Simulation summary

r2SCAN+D3(BJ) predicts that a neutral Sn vacancy (next to 2 S and 4 Se) in Sn4S3Se3Te2 (Pm) (24-atom cell) has a DOS within ~0.4 eV of EF of 0.163 states/eV per atom.
In experiments on BiInS3 (Pnma), the band gap is 1.3 eV (film, 500 nm, optical absorption). GW (G0W0 from r2SCAN) predicts that BiInS3 (Pnma) has a theoretical Eg of 2.3 eV.
AM05 gives the Cs2In2As2O(010) surface (C2/m) (6.5 Å thick) (remark: doubtful: it includes the strain energy of another functional's geometry) an E_surf of 0.4 J m⁻².
HSE06 hybrid DFT predicts that antimony substituting for tellurium in KNaCu2Te2 (P-3m1) (1 out of 8) has a theoretical ε(lowest unoccupied) − ε(highest occupied) of 0.000 eV.
DFT (PBEsol) predicts that the (110) surface of FeCo2Pt3Ni2 (P4mm) (7.6 Å film) has a workfunction of 5.2 eV.
AM05 gives Hf2BN (P21/m) a DOS within ~0.4 eV of EF of 0.270 states/eV per atom.
r2SCAN meta-GGA predicts that InGa3P2As2 (Amm2) has a lattice parameter along the a axis of 4.012 Å, a cell length b of 8.012 Å and a cell parameter along the c axis of 11.37 Å.
r2SCAN meta-GGA predicts that lutetium substituting for scandium (12-fold site) in Sc3Zn9Al2 (C2/m) (1 out of 6) has a DOS within ~0.4 eV of EF of 0.402 states/eV per atom.